Simulation summary

r2SCAN run on C (10-11) surface [R-3], 3.9 Å film, hydrogen-capped finished: E_vac − E_VBM = 4.79 eV
LDA run on ordered Hf0.5Ti0.5SSe [Pm] (remark: doubtful) finished: D(E) averaged from about 0.2 eV below to about 0.2 eV above EF = 0.151 states/eV per atom
PBE run on IrCaO3 [Cmcm] finished: formation enthalpy = -1.68 eV atom⁻¹
PBE run on NbSiC2 [P63mc], substitutional N impurity at the C site (next to 3 Nb and 1 Si), 1 in 16 (remark: doubtful: it includes the strain energy of another functional's geometry) finished: substitutional energy = -1.77 eV
LAK run on RuTiSr2O6 [I4/m], substitutional F impurity at the O site (6-fold site), 16.7% F finished: total spin moment ms of the cell = 1 μB, largest atomic spin magnetic moment = 0.774 μB
PBE+D3(BJ) run on 2H-SnS2 finished: calculated energy gap = 1.19 eV [experiment: band gap = 2.3 eV (hexagonal)]
PBE run on TaLi2SbO6 [R-3] finished: bulk modulus = 150 GPa
r2SCAN+rVV10 run on ordered Ta0.5Nb0.5WS4 [P1] (remark: doubtful: it includes the strain energy of another functional's geometry) finished: ΔH_mix relative to TaWS4 (Cm) and NbWS4 (Cm) = -0.494 meV per atom
PBE run on GeSiCSn [P3m1] finished: D(E) averaged from about 0.4 eV below to about 0.4 eV above EF = 0.088 states/eV per atom
SevenNet-0 (machine-learned potential) run on face-centered cubic Cu (111) surface, 4.2 Å film finished: surface formation energy = 1.29 J/m^2 [experiment: Cu (Fm-3m): mean surface energy = 1.72 J/m² (polycrystal)]
PBEsol run on ordered Hf0.75Zr0.25O2 [Pmm2], substitutional In impurity at the Hf site (site 1 of 2), 1 in 6 (remark: doubtful) finished: substitutional energy = 8.00 eV
PBE run on Pb2PtLi6 [P-62m], substitutional Sn impurity at the Pb site, 1 in 6 (remark: doubtful: it includes the strain energy of another functional's geometry) finished: substitutional energy = -0.30 eV
PBEsol run on CaF2-type CoSi2, neutral interstitial N, 48-atom cell, from the pure elements finished: defect formation enthalpy ΔHf = 1.77 eV
PBEsol run on TiMo2RuN2 [Imm2] finished: D(E) averaged from about 0.4 eV below to about 0.4 eV above EF = 0.571 states/eV per atom
r2SCAN run on WMo3N4 [P-3m1], Ta substituting for W, 1 in 4 finished: D(E) averaged from about 0.4 eV below to about 0.4 eV above EF = 0.351 states/eV per atom
HSE06 run on rock-salt CsCl (110) surface [Fm-3m], 9.7 Å film finished: calculated minimum direct band gap = 5.433 eV [experiment: bulk CsCl (CsCl type, Pm-3m): band gap = 8.3 eV (mostly low-temperature values)]
LDA run on β-Si3N4 (0001) surface [P63/m], 7.3 Å film finished: calculated energy gap = 1.82 eV [experiment: bulk Si3N4 (amorphous): band gap = 5.0 eV (298 K)]
PBEsol run on GeSi2 [P3m1], (11-20) surface, 7.8 Å film, hydrogen-capped finished: E_vac − E_VBM = 4.61 eV
PBEsol run on Co2CaAs2 (101) surface [I4/mmm], 3.7 Å film finished: D(E) averaged from about 0.2 eV below to about 0.2 eV above EF = 0.741 states/eV per atom, largest atomic spin magnetic moment = 0.000 μB
PBE run on Mn6SnBi [P-6m2] finished: lattice parameter a = 5.537 Å, lattice parameter c = 4.333 Å
r2SCAN run on PbGe [F-43m] finished: lattice parameter a = 6.345 Å
PET-OMat-S (machine-learned potential) run on Ti2PbCaO6 [P4mm], neutral antisite Pb on the Ti sublattice (site 1 of 2), 40-atom cell, from the pure elements (remark: doubtful: it relaxed to a cell whose proportions differ from the given one's by over 8%) finished: defect formation enthalpy ΔHf = 7.78 eV
SevenNet-0 (machine-learned potential) run on L1₁-ordered CuPt, neutral Cu vacancy, 32-atom cell, Cu-rich finished: defect formation enthalpy ΔHf = 1.10 eV
AM05 run on anatase HfO2 [I41/amd] finished: volume per atom = 13.9 A^3/atom [experiment: HfO2 (P21/c): volume = 11.53 Å³/atom (diffraction)]